First-principles data

Crystal	Symmetry	Case	Method	Result	measured
iron titanium oxide (FeTiO<sub>4</sub>)	Cmmm, #65	-	r2SCAN+rVV10	total magnetic moment per atom 0.00 μB per atom	-
LiGeCl<sub>3</sub>	P6<sub>3</sub>, #173	-	DD-RSH-CAM with spin-orbit coupling	calculated smallest vertical gap relative to the band gap E<sub>g</sub>, both from DD-RSH-CAM 0.25 eV	-
uranium iron carbide (U<sub>3</sub>Fe<sub>2</sub>C<sub>5</sub>)	I4/mmm, #139	-	r2SCAN meta-GGA	total magnetic moment per atom 0.12 μB per atom	-
lanthanum molybdenum nitride (LaMoN<sub>3</sub>)	Cmc2<sub>1</sub>, #36	-	r2SCAN+D4	density ρ 6.82 g/cm^3	-
platinum diarsenide	Pa-3, #205	-	HSE06 with spin-orbit coupling	calculated band gap 0.69 eV	band gap 0.8 eV (thermal gap)
CdInAsS	R3m, #160	-	r2SCAN meta-GGA	total magnetic moment per atom 0.00 μB per atom	-
perovskite erbium chromite	-	-	r2SCAN+U	density ρ 8.27 g/cm^3; decomposition energy (negative if stable) -52 meV per atom	-
strontium bismuth nickel oxide (Sr<sub>5</sub>BiNi<sub>2</sub>O<sub>10</sub>)	I4/mmm, #139	-	r2SCAN meta-GGA	cell volume per atom 13.7 Å3/atom	-
spinel zinc rhodium oxide	-	-	HSE06 hybrid DFT	calculated band gap 2.90 eV	band gap 2.1 eV (normal spinel, approximate value, ligand-field gap)
Fr<sub>3</sub>Ra<sub>2</sub>SbBr<sub>4</sub>	P4/mmm, #123	-	HSE06 hybrid DFT	calculated band gap 0.62 eV	-
potassium manganese iron antimonide (K<sub>2</sub>Mn<sub>3</sub>FeSb<sub>4</sub>)	Cmme, #67	-	r2SCAN meta-GGA	total magnetic moment per atom 0.00 μB per atom	-
Ce<sub>4</sub>Ni<sub>2</sub>C<sub>4</sub>N	Pmmm, #47	-	r2SCAN meta-GGA	cell volume per atom 14.6 Å3/atom	-
sodium manganese fluoride (NaMnF<sub>4</sub>)	C2/m, #12	compare: structure	PBE against the same structure	PBE energy above the lower-lying structure in the trial's report 16 meV per atom	-
Gd-Au-Sn compound GdAuSn	F-43m, #216	-	r2SCAN meta-GGA	bulk modulus B 86 GPa	-
copper nickel tin sulfide (Cu<sub>2</sub>NiSn<sub>3</sub>S<sub>8</sub>)	R-3m, #166	-	r2SCAN meta-GGA	total magnetic moment per atom 0.00 μB per atom	-
lithium manganese fluoride (Li<sub>2</sub>MnF<sub>4</sub>)	C2/m, #12	-	r2SCAN+U	density ρ 3.19 g/cm^3; decomposition energy (negative if stable) 33 meV per atom	-
Bi2Ge2Te5	C2/m	-	r2SCAN+D4	calculated smallest direct gap 0.64 eV	-
gadolinium palladium phosphide (GdPd<sub>2</sub>P<sub>2</sub>)	I4/mmm, #139	-	r2SCAN meta-GGA	calculated band gap 0.00 eV	-
molybdenum oxide (Mo<sub>3</sub>O<sub>8</sub>)	Cmmm, #65	-	r2SCAN+U	bulk modulus B 191 GPa	-
Hg7Ga11Ge7P25	P1	-	HSE06 hybrid DFT	calculated band gap 1.55 eV	-
lithium zirconium titanium silicide (LiZrTiSi<sub>2</sub>)	P4<sub>2</sub>/mnm, #136	-	DFT (PBE)	density ρ 4.09 g/cm^3; decomposition energy (negative if stable) 162 meV per atom; cohesion energy 4.99 eV/atom; D(E<sub>F</sub>) 0.39 per eV per atom	-
AlAsO4	P2/c	-	derived from r2SCAN and from AFQMC on cohesion (with the RPA's size correction)	AFQMC cohesive energy density 0.585 eV/Å³	-
calcium telluride	F-43m, #216	-	r2SCAN+rVV10	cell volume per atom 43.7 Å3/atom	CaTe (Fm-3m): volume 31.93 Å³/atom (diffraction)
PbTiGeO<sub>5</sub>	Fmmm, #69	-	r2SCAN meta-GGA	total magnetic moment per atom 0.00 μB per atom	-